Calculated properties

Q: What does SevenNet-l3i5 (machine-learned potential) give for Ta14MoW (Cmmm)?
A: The bulk modulus is 203 GPa.

Task: estimate the PET-OMat-S (machine-learned potential) result for tetragonal SrCaMg$_{4}$Ag$_{8}$ (P4/mmm, no. 123).
Answer: bulk modulus 54 GPa

Task: estimate the PET-OMAD-S (machine-learned potential) result for rhombohedral Ga$_{2}$B$_{5}$N$_{6}$P (R3m, no. 160).
Answer: bulk modulus 248 GPa

Task: estimate the MACE-MPA-0 (machine-learned potential) result for tetragonal Sr$_{3}$CaS$_{4}$ (P4/mmm, no. 123).
Answer: bulk modulus 51 GPa

Task: estimate the PET-OMat-S (machine-learned potential) result for hexagonal Hf$_{3}$Pd$_{2}$CuZn$_{3}$ (P$\bar{6}$2m, no. 189).
Answer: bulk modulus 123 GPa

Task: estimate the PBEsol result for Ca2RhGeSn (C2/m).
Answer: bulk modulus 62 GPa

Q: What does PET-OMat-S (machine-learned potential) give for monoclinic NiWO$_{4}$ (P2$_{1}$/c, no. 14)?
A: The bulk modulus is 162 GPa.
When NiWO4 (monoclinic wolframite, P2/c) is measured, the bulk modulus is 137 GPa (powder, high-pressure synchrotron XRD).

Q: What does MACE-MPA-0 (machine-learned potential) give for CaRhNiSi2 (I-4m2)?
A: The bulk modulus is 94 GPa.

Q: What does MACE-MPA-0 (machine-learned potential) give for tetragonal Ru$_{2}$CuO$_{6}$ (P4$_{2}$/mnm, no. 136)?
A: The bulk modulus is 187 GPa.

Task: estimate the r²SCAN result for cubic CsRbNbVN$_{4}$ (F$\bar{4}$3m, no. 216).
Answer: bulk modulus 109 GPa

Q: What does PET-OMat-S (machine-learned potential) give for tetragonal Ti$_{2}$NbPd (P4/mmm, no. 123)?
A: The bulk modulus is 143 GPa.

Q: What does PBEsol give for tetragonal Fe$_{6}$CoPd$_{3}$Ni$_{2}$ (P4mm, no. 99)?
A: The bulk modulus is 200 GPa.